rhombohedral ordered Mg₂PCl₀.₅I₀.₅ in R3̄m was studied in PBEsol, where its volume per atom equals 21.5 Å3/atom. hexagonal HgBaSi in P6₃/mmc was studied in LDA, where its volume per atom equals 27.2 Å3/atom. KLiNb2S6 in R3 (+3% biaxial strain in the (10-10) plane) was studied in PBEsol, where its volume per atom equals 26.3 Å3/atom. monoclinic Sn₂Cd₃Se₂Te₃ in C2/m was studied in LDA, where its volume per atom equals 26.2 Å3/atom. Sc6GaAl in P-6m2 was studied in PBEsol, where its volume per atom equals 20.6 Å3/atom. Within PBEsol, paramontroseite vanadium(IV) oxide (-1% uniaxial strain along [001]) is found to have a volume per atom of 10.4 Å3/atom. Measurements on unstrained VO2 (Pnma) find a volume of 11.21 Å³/atom (diffraction). cubic PbPtSr in P2₁3 was studied in BEEF-vdW, where its volume per atom equals 31.7 Å3/atom. Within MACE-MPA-0+D3(BJ) (machine-learned potential), orthorhombic Ag₂SiO₃ (silver metasilicate) in P2₁2₁2₁ is found to have a volume per atom of 13.6 Å3/atom. When Ag2SiO3 (P212121) is measured, the volume is 13.35 Å³/atom (diffraction). tetragonal Ga₄MoVTa in I4̄m2 was studied in LDA+SOC, where its volume per atom equals 14.5 Å3/atom. rhombohedral Pb₅In₂ in R3̄m was studied in r2SCAN, where its volume per atom equals 30.1 Å3/atom. Within mBEEF, Ta2Nb3 in I4/mmm is found to have a volume per atom of 17.4 Å3/atom. Within PET-MAD-S 1.6+D3(BJ) (machine-learned potential), monoclinic ordered BaLaCuSe₁.₅S₁.₅ in Pm (+4.5% biaxial strain in the (001) plane) is found to have a volume per atom of 29.1 Å3/atom. monoclinic Al₃Ga₃Sb₂PAs₃ in Cm was studied in PBEsol, where its volume per atom equals 24.2 Å3/atom. tetragonal NiPt₂Co₃Pd₂ in I4̄m2 (+1.5% biaxial strain in the (100) plane) was studied in PBEsol, where its volume per atom equals 13.0 Å3/atom. orthorhombic FeScC₂ in Amm2 was studied in MACE-MPA-0 (machine-learned potential), where its volume per atom equals 10.6 Å3/atom. orthorhombic Pd₃PtMg₂ in Cmmm (+1.5% biaxial strain in the (001) plane) was studied in r²SCAN+SOC, where its volume per atom equals 15.5 Å3/atom. monoclinic C₁₄H₁₄I₆Sn in Cc was studied in SG4, where its volume per atom equals 17.9 Å3/atom. Measurements on C14H14I6Sn (Cc) find a volume of 16.88 Å³/atom (300 K, diffraction). Within SevenNet-0 (machine-learned potential), monoclinic BaSiP₂O₈ in C2/m is found to have a volume per atom of 13.0 Å3/atom. Within PBEsol, tetragonal HgTa₈ in I4/mmm is found to have a volume per atom of 17.9 Å3/atom. rhombohedral Sn₂Ge₂C₃ in R3m was studied in PET-OMAD-S (machine-learned potential), where its volume per atom equals 15.9 Å3/atom. Within PET-MAD-S 1.6+D3(BJ) (machine-learned potential), triclinic BSeS in P1̄ is found to have a volume per atom of 23.6 Å3/atom. triclinic C₆H₁₈N₈O₆Se₂ in P1̄ was studied in r²SCAN+D3(BJ), where its volume per atom equals 9.1 Å3/atom. Within HSE06, orthorhombic YPb₃Te₄ in Cmmm is found to have a volume per atom of 34.0 Å3/atom. Within r2SCAN, tetragonal Pt₂Mo₂W in I4mm is found to have a volume per atom of 15.6 Å3/atom.